DFT results

Task: estimate the HSE06 hybrid DFT result for KPdF3 (Pm-3m).
Answer: net magnetic moment 0.00 μB/atom

Task: estimate the r2SCAN meta-GGA result for orthorhombic MnLi5O4 (Aea2).
Answer: volume 9.6 Å³/atom

Q: What does r2SCAN meta-GGA give for hexagonal PtLaAs (P63/mmc)?
A: The formation energy is -1.47 eV/atom.

Q: What does r2SCAN+rVV10 give for monoclinic silver(II) fluoride (C2/m)?
A: The largest atomic moment is 0.51 μB, the magnetisation is 0.00 T and the lead of parallel spins over the best other order is -26 meV per magnetic atom.
Measurements on AgF2 (Pbca) find an ordered moment of 0.7 μB (powder, for Ag, neutron diffraction).

Task: estimate the r2SCAN meta-GGA result for orthorhombic CuCsTe2 (Pmmm).
Answer: net magnetic moment 0.00 μB/atom

Task: estimate the r2SCAN meta-GGA result for hexagonal AuThSi (P63/mmc).
Answer: volume 22.3 Å³/atom
Experimentally, AuThSi (P-6m2) has a volume of 21.81 Å³/atom (diffraction).

Q: What does r2SCAN+U give for KTP-type potassium vanadyl phosphate (remark: the magnetic order is undecided)?
A: The net magnetic moment is 0.12 μB/atom.

Task: estimate the r2SCAN+U result for pyrophanite (MnTiO3) (R-3).
Answer: largest atomic moment 4.15 μB, magnetisation 0.00 T and lead of parallel spins over the best other order -28.5 meV per magnetic atom
Experiment gives it an ordered moment of 4.55 μB (trigonal, for Mn, 4.2 K).

Q: What does DFT (PBE) give for tetragonal MnBaSb2 (I4/mmm)?
A: The density is 5.94 g/cm³, the energy above competing phases is 20 meV/atom, the cohesive energy is 3.33 eV/atom and the states at Fermi level is 0.16 per eV per atom.

Task: estimate the r2SCAN+D4 result for tetragonal copper(II) fluoride (P42/n).
Answer: density 5.07 g/cm³ and energy above competing phases 19 meV/atom
Experimentally, CuF2 (P21/c) has a density of 4.85 g/cm³.

Q: What does r2SCAN meta-GGA give for orthorhombic Rb3SbS4 (Cmc21)?
A: The formation energy is -1.07 eV/atom.

Task: estimate the PET-OMat, on slabs that it relaxed and DFT didn't result for diamond cubic silicon (Fd-3m).
Answer: mean surface energy of the equilibrium shape, from slabs that a learned potential alone relaxed 1.38 J/m², share of the equilibrium shape on its main form of face, from slabs that a learned potential alone relaxed 48 %, flatness of the equilibrium shape, from slabs that a learned potential alone relaxed 1, elongation of the equilibrium shape, from slabs that a learned potential alone relaxed 1 and sphericity of the equilibrium shape, from slabs that a learned potential alone relaxed 0.97

Q: What does r2SCAN+rVV10 give for rhombohedral SnSrF6 (R-3)?
A: The volume is 16.1 Å³/atom.

Task: estimate the r2SCAN meta-GGA result for tetragonal PdCoFe2N (P4/mmm).
Answer: formation energy -0.01 eV/atom

Q: What does r2SCAN meta-GGA give for cubic Rh3FeC (Pm-3m)?
A: The largest atomic moment is 3.68 μB, the magnetisation is 0.00 T, the size of the spin polarisation at Fermi level is 0.0 % and the lead of parallel spins over the best other order is -21.6 meV per magnetic atom.

Task: estimate the r2SCAN+D4 result for triclinic Pt5C2O2Cl10 (P1).
Answer: calculated least direct gap 1.63 eV